r²SCAN gives hexagonal FeTe (P63/mmc) (remark: doubtful) a computed bandgap of 0.00 eV.

RPBE gives Ti2NbVO8 (Cmm2) (at 12 GPa) a computed bandgap of 0.00 eV.

HSE03 predicts that LiMg2O4 (No. 74) has a computed bandgap of 0.00 eV.

PBE0@PBE gives ordered Cd0.25Mg0.5Zn0.25S0.75Se0.25 (No. 8) a computed bandgap of 3.74 eV.

DFT-LDA predicts that LiAlCo4Se8 (F-43m) has a computed bandgap of 0.17 eV.

HSE predicts that PbZnSe2 (No. 187) has a computed bandgap of 0.69 eV.

optB86b-vdW predicts that W2Mo2BP (No. 4) (uniaxial [100] strain of +1.5%, laterally clamped) has a computed bandgap of 0.00 eV.

GGA-PBEsol predicts that ScCd2VO6 (P4/mmm) has a computed bandgap of 0.00 eV.

rSCAN predicts that ordered GaSe0.75S0.25 (No. 156) has a computed bandgap of 1.30 eV.

HSE gives cubic perovskite cesium cadmium fluoride (No. 221) a computed bandgap of 5.44 eV.

r²SCAN gives LaAgTa2O7 (No. 119) a computed bandgap of 1.88 eV.

HSE03 gives KGe3P3 (No. 26) (-1.2% (001) biaxial strain) a computed bandgap of 1.39 eV.

HSE06@PBE predicts that trigonal Se (P3221) has a computed bandgap of 1.65 eV. In the lab, it shows a band gap of 1.8 eV (298 K).

r²SCAN predicts that FeCu3Co4Mn4Ni4 (No. 107) (external pressure of 10 GPa) has a computed bandgap of 0.00 eV.

GGA-PBE gives YTiZr2 (P3m1) (-1.5% biaxial strain in the (0001) plane, other dimensions held) a computed bandgap of 0.00 eV.

LAK gives 2H-WS2 (P63/mmc) (-1.5% uniaxial strain along [11-20]) a computed bandgap of 1.20 eV. In the lab, unstrained WS2 (2H, P63/mmc) shows a band gap of 1.35 eV.

optB86b-vdW predicts that TaWN2 (No. 25) (ordered Pmm2 structure with 50% unlike-atom pairs) has a computed bandgap of 0.00 eV.

GGA-PBEsol gives W3PtSi5 (No. 44) a computed bandgap of 0.00 eV.

DFT-LDA gives ZrTi3O8 (P-4m2) (at 8 GPa) a computed bandgap of 1.96 eV.

GGA-PBE gives magnesium metagermanate (MgGeO3) (No. 140) (external pressure of 10 GPa) a computed bandgap of 2.82 eV. When MgGeO3 (Pbca) at ambient pressure is measured, the optical gap is 5.68 eV (polycrystal, 295 K, diffuse reflectance).

RPBE predicts that B1 indium nitride (+1.5% (001) biaxial strain) has a computed bandgap of 0.00 eV. When InN (phase not stated) is measured, the band gap is 0.7 eV (298 K, low doping, approximate).

AM05 predicts that InAl2AsSb2 (No. 156) (at the lattice parameters of GaAl2AsSb2) (remark: doubtful: so small a gap may close between the k-points) has a computed bandgap of 0.05 eV.

GGA-PBEsol predicts that BaPbP (P-6m2) has a computed bandgap of 0.00 eV.

AM05 predicts that paraguanajuatite (bismuth selenide) (remark: doubtful: the gap is so narrow that the bands may be crossed or inverted) has a computed bandgap of 0.13 eV. Experiment gives it a band gap of 0.27 eV (tetradymite, 298 K).